First-principles data

compound; symmetry; system; method; atomic volume [Å3/atom]; lab value
BaSrZr2O6; R3m; at 10 GPa; MACE-MPA-0 (machine-learned potential); 14.3; -
FeRuN4; P2_12_12; -; HSEsol; 8.0; -
K4InBrCl4; Cm; -; r2SCAN; 32.3; -
HfNb2P; Cmcm; at 10 GPa; MACE-MPA-0 (machine-learned potential); 16.5; -
LaPbBi2; P4/mmm; -; PBEsol; 29.8; -
In3PAs2; Imm2; -0.8% biaxial strain in the (001) plane; r2SCAN; 27.3; -
Cu2NiAl2B2; Cmmm; -; SevenNet-l3i5 (machine-learned potential); 10.7; -
V2PdAuS4; P-31m; -; PET-MAD-S 1.6 (machine-learned potential); 16.4; -
LuZrBi; P4/nmm; -; PBEsol+U; 24.9; -
C3H12AlN; R3m; at 3 GPa; PET-MAD-S 1.6+D3(BJ) (machine-learned potential); 7.9; -
Nb; Fd-3m; -; BLYP; 19.7; Nb (Im-3m): volume = 17.98 Å³/atom (diffraction)
Sn3S5Se; R3; -; r²SCAN+rVV10; 23.6; -